DFT results

formula & symmetry & case & experimental value & functional & heat of formation [eV per atom] \\
\hline
NiTi3S6 & P-31c & - & - & r²SCAN & -1.40 \\
V3O7 & I-4 & - & V3O7 (C2/c): formation enthalpy -2327.9 kJ/mol (298 K) & GGA-PBE & -2.29 \\
Co$_3$F$_{14}$Rb$_3$ & P-1, no. 2 & - & - & r²SCAN+U & -2.32 \\
GeB2O3F2 & P31m & - & - & r²SCAN & -2.43 \\
N$_4$Si$_2$Zr & Imma, no. 74 & - & - & GGA-PBE & -0.76 \\
RbScS2 & R-3m & - & - & r²SCAN & -1.99 \\
MnReZr & Imma, no. 74 & - & - & GGA-PBE & -0.29 \\
PbFCl-type CaBrF & P4/nmm & - & - & r²SCAN+rVV10 & -3.34 \\
LaAgOSe & P4/nmm & - & - & r²SCAN & -2.22 \\
La2AsTe & R-3m & no spin & - & r²SCAN & -1.90 \\
Cl$_{12}$Cs$_3$Gd$_2$K$_3$ & P1, no. 1 & - & - & r²SCAN+rVV10 & -2.51 \\
Cu$_2$HfTe$_3$ & C2/m, no. 12 & - & - & GGA-PBE & -0.47 \\
Br$_6$K$_2$Sb & P2$_1$/c, no. 14 & - & - & r²SCAN+rVV10 & -1.22 \\
Cs2KAgF6 & I4/mmm & - & - & r²SCAN+rVV10 & -2.37 \\
HfIr3B4 & P63/m & - & - & GGA-PBE & -0.52 \\
H$_5$NiSr$_2$ & Pmn2$_1$, no. 31 & - & - & r²SCAN & -0.54 \\
AgScP2Se6 & P-31c & - & - & r²SCAN+D4 & -0.64 \\
Rh2O3(II)-type ferric oxide & - & - & Fe2O3 (haematite, R-3c): formation enthalpy -824.2 kJ/mol (298.15 K) & r²SCAN+U+rVV10 & -1.66 \\
LaTiTaO6 & C2 & - & - & r²SCAN & -3.45 \\
FeMgMo$_2$O$_8$ & P2, no. 3 & - & - & r²SCAN+U & -2.08 \\
FeLa$_2$NiO$_6$ & R-3, no. 148 & - & - & r²SCAN+U & -2.65 \\
BaO$_8$P$_2$V & C2/m, no. 12 & - & - & r²SCAN+U & -2.81 \\
beryllium aluminate & P-3m1, no. 164 & - & BeAl2O4 (Pnma): formation enthalpy -2301 kJ/mol (298 K, Kubaschewski's thermochemical tables) & r²SCAN & -3.18 \\
Hf$_3$Os$_5$SnZr & R-3m, no. 166 & - & - & r²SCAN & -0.58 \\